formula; symmetry; case; lab value; method; result
TlPbI₃; R3̄, #148; -; -; HSE06; ΘD (elastic) 68.97 K
LuNbSe₄; C2/c, #15; -; -; GGA-PBEsol; ΘD (elastic) 238.3 K
lithium niobite (LiNbO₂); -; -; -; PBEsol+DMFT; "highest long-lived on-site d-electron moment in the paramagnetic (PM) phase 0.017 μ_B; largest instantaneous d-electron local moment 1.511 μ_B"
Ni₆GeAs; P4/mmm, #123; -; -; PET-OMat-S (machine-learned potential); "c44 88.02 GPa; ν (Hill average) 0.313; speed of sound (longitudinal, polycrystalline) 5.611 km/s; S-wave velocity of the polycrystalline material 2.927 km/s; ΘD (elastic) 432.9 K"
Sc3AlSi2; Immm; -; -; GGA-PBEsol; formation energy per atom -0.74 eV/atom
Hf₃Rh₆ZnGa₂; Immm, #71; -; -; r²SCAN; formation energy per atom -0.93 eV/atom
Fr4CuBr3; Cmmm; -; -; vdW-DF2; formation energy per atom -1.47 eV/atom
TiWSSe₃; P3m1, #156; -; -; LDA; density of electronic states g(E) within roughly 0.2 eV on either side of the Fermi level 0.333 states/eV per atom
cubic MgSiO₃ perovskite; -; -; MgSiO3 (Pbca): volume = 10.39 Å³/atom (diffraction); SCAN; V/N 8.5 Å3/atom
NbIr; P2/m, #10; -; NbIr (P4/mmm): volume = 15.68 Å³/atom (diffraction); HISS; V/N 15.6 Å3/atom
Zr2HfN3; Immm; on the lattice of Zr2NbN3; -; GGA-PBEsol; "density of electronic states g(E) within roughly 0.2 eV on either side of the Fermi level 0.308 states/eV per atom; ħω_p (directional average) 8.594 eV; product of resistivity and electron mean free path, averaged over directions 6.816 10⁻¹⁶ Ω m²"
LuScTi₄Co₆; I4/mmm, #139; -; -; PET-OMat-S (machine-learned potential); formation energy per atom -0.38 eV/atom